{"compound": "monoclinic ordered Si0.5Ge0.125Sn0.375", "space_group": "P2, monoclinic", "system": "+2.4% [001] uniaxial strain, lateral dimensions fixed", "method": "PET-MAD-S 1.6 (machine-learned potential)", "lowest Γ-point phonon frequency excluding acoustic modes (imaginary reported as negative) [cm⁻¹]": 63.72}
{"compound": "monoclinic SrCa5O6", "space_group": "C2/m, monoclinic", "method": "HSE06", "average distance from Ca to its 6 nearest neighbors [Å]": 2.419}
{"compound": "Mg4NbS3O2", "space_group": "Cm", "method": "HSE06", "electronic DOS in a window of about ±0.4 eV centered on the Fermi energy [states/eV per atom]": 0.333}
{"compound": "tetragonal HfCuSiP", "space_group": "P4/nmm, tetragonal", "method": "r2SCAN", "E_form [eV atom⁻¹]": -0.71}
{"compound": "Pt3Rh", "space_group": "Pm-3m", "method": "HSE06", "remark": "without LO-TO splitting", "ω_max(Γ) [cm⁻¹]": 208}
{"compound": "orthorhombic AgCNS", "space_group": "Pnnm, orthorhombic", "system": "biaxially strained by -1% in the (001) plane", "method": "r2SCAN", "a [Å]": 6.874, "b [Å]": 11.14, "lattice constant c [Å]": 4.210, "crystallographic density Dx [g/cm3]": 3.418, "mean nearest-neighbour (NN) spacing [Å]": 1.543, "smallest first-neighbour distance of silver [Å]": 2.188, "lab value": "AgCNS (Pnnm): a = 7.043, b = 11.219, c = 4.083 Å (diffraction, on the paper's own axes); unstrained AgCNS (C2/c): density = 4 g/cm³"}
{"compound": "tetragonal ZrPd2Cu", "space_group": "I4/mmm, tetragonal", "method": "HSE06", "lowest Γ-point phonon frequency excluding acoustic modes (imaginary reported as negative) [cm⁻¹]": 135.6}
{"compound": "rhombohedral CaLa2TiO6", "space_group": "R3, rhombohedral", "method": "r2SCAN", "remark": "doubtful", "effective mass of electrons [m0]": 1.91}
{"compound": "Na3F2Cl", "space_group": "P-3m1", "method": "PET-MAD-S 1.6 (machine-learned potential)", "E_form [eV atom⁻¹]": -2.62}
{"compound": "tetragonal RuWO4", "space_group": "I4_1md, tetragonal", "method": "PBEsol", "lowest Γ-point phonon frequency excluding acoustic modes (imaginary reported as negative) [cm⁻¹]": 137.6}
{"compound": "hexagonal TiMoInC", "space_group": "P-6m2, hexagonal", "method": "HSE06", "E_form [eV atom⁻¹]": -0.48}
{"compound": "rock salt NbC", "system": "+2.25% [111] uniaxial strain", "method": "optB88-vdW", "atomic volume [Å^3/atom]": 11.6, "lab value": "unstrained NbC (Fm-3m): volume = 11.16 Å³/atom (diffraction)"}
{"compound": "monoclinic ordered CdGeAs1.5P0.5", "space_group": "C2, monoclinic", "method": "HSE06", "computed band gap [eV]": 0.74}
{"compound": "orthorhombic Ca2NiPtGa", "space_group": "Imm2, orthorhombic", "method": "PBEsol+DMFT", "largest screened d-shell local moment in the paramagnetic phase [μ_B]": 0.029, "maximum instantaneous local moment of a d shell [μ_B]": 0.932, "effective mass enhancement": 1.088}
{"compound": "Ba2LaBiO6", "space_group": "C2/m", "system": "-3% uniaxial strain along [010]", "method": "PET-OMAD-S+D3(BJ) (machine-learned potential)", "lowest Γ-point phonon frequency excluding acoustic modes (imaginary reported as negative) [cm⁻¹]": 48.34}
{"compound": "monoclinic Zn5NiO6", "space_group": "C2/m, monoclinic", "method": "rigid-ion Morse (force field)", "lowest Γ-point phonon frequency excluding acoustic modes (imaginary reported as negative) [cm⁻¹]": 157.2}
{"compound": "orthorhombic Cu3Ge", "system": "-1.5% [001] uniaxial strain, lateral dimensions fixed", "method": "r2SCAN+D3(BJ)-ATM", "computed band gap [eV]": 0.00}
{"compound": "cubic Nb6RhPt", "space_group": "Pm-3, cubic", "method": "LDA", "electronic DOS in a window of about ±0.4 eV centered on the Fermi energy [states/eV per atom]": 0.976, "isotropic shear modulus μ (Hill approximation) [GPa]": 90.45, "aggregate Young's modulus Y (VRH) [GPa]": 240.3, "highest zone-center phonon frequency of the computed cell [cm⁻¹]": 274.2, "enthalpy of mixing ΔH_mix from the Pm-3n end members Nb3Pt and Nb3Rh [meV per atom]": -1.487, "ν (Hill average)": 0.328}
{"compound": "orthorhombic ordered Ga0.75Al0.25P0.25As0.75", "space_group": "Pmm2, orthorhombic", "system": "biaxially strained by +1.5% in the (001) plane", "method": "r2SCAN+D4", "remark": "without LO-TO splitting", "ω_max(Γ) [cm⁻¹]": 416}
{"compound": "monoclinic Cd2MnI5Cl", "space_group": "Cm, monoclinic", "system": "-3% [100] uniaxial strain", "method": "rVV10", "magnetic moment per atom [μ_B/atom]": 0.56}
{"compound": "Pb4S2SeTe", "space_group": "P4mm", "system": "+1.5% uniaxial strain along [100]", "method": "rev-vdW-DF2", "atomic volume [Å^3/atom]": 30.7}
{"compound": "Rb2VCl3F", "space_group": "Immm", "method": "r2SCAN", "remark": "not the ground state", "largest local magnetic moment (spin contribution) [μ_B]": 2.410}
{"compound": "trigonal ordered In0.5Al0.5P0.25As0.75", "space_group": "P3m1, trigonal", "method": "PET-OMAD-S (machine-learned potential)", "atomic volume [Å^3/atom]": 24.8}
{"compound": "2H-NbS2", "system": "ε_biax = +2.4% in the (0001) plane, all other strains zero", "method": "r2SCAN+D3(BJ)", "electronic DOS in a window of about ±0.2 eV centered on the Fermi energy [states/eV per atom]": 0.990, "energy difference ΔE with respect to the unstrained lattice [meV per atom]": 17.63, "mean in-plane stress σ∥ (positive = tensile) [GPa]": 5.646}
{"compound": "tetragonal Al2CO", "space_group": "P-4m2, tetragonal", "method": "HISS", "atomic volume [Å^3/atom]": 10.9}
{"compound": "trigonal SnC", "space_group": "P3m1, trigonal", "system": "ε_biax = +2.4% in the (0001) plane, all other strains zero", "method": "r2SCAN", "remark": "doubtful", "low-frequency dielectric constant": 14.2}
{"compound": "rhombohedral NbTa2C2", "space_group": "R-3m, rhombohedral", "method": "MACE-MPA-0 (machine-learned potential)", "remark": "without LO-TO splitting", "ω_max(Γ) [cm⁻¹]": 633}
{"compound": "monoclinic Ag2Cu3Al2", "space_group": "C2/m, monoclinic", "system": "-2% [001] uniaxial strain", "method": "r2SCAN", "atomic volume [Å^3/atom]": 13.9}
{"compound": "alpha-PbO", "system": "+1.5% [001] uniaxial strain", "method": "r2SCAN+rVV10", "lowest Γ-point phonon frequency excluding acoustic modes (imaginary reported as negative) [cm⁻¹]": 85.46}
{"compound": "TiSe", "space_group": "P-6m2", "method": "BEEF-vdW", "electronic DOS in a window of about ±0.2 eV centered on the Fermi energy [states/eV per atom]": 0.242, "⟨vF⟩ [10⁵ m/s]": 2.239}
{"compound": "cubic Ta3Mo5", "space_group": "Im-3m, cubic", "method": "optB88-vdW", "computed band gap [eV]": 0.00}
{"compound": "tetragonal CaRuCoAs2", "space_group": "I-4m2, tetragonal", "method": "LDA", "atomic volume [Å^3/atom]": 16.4}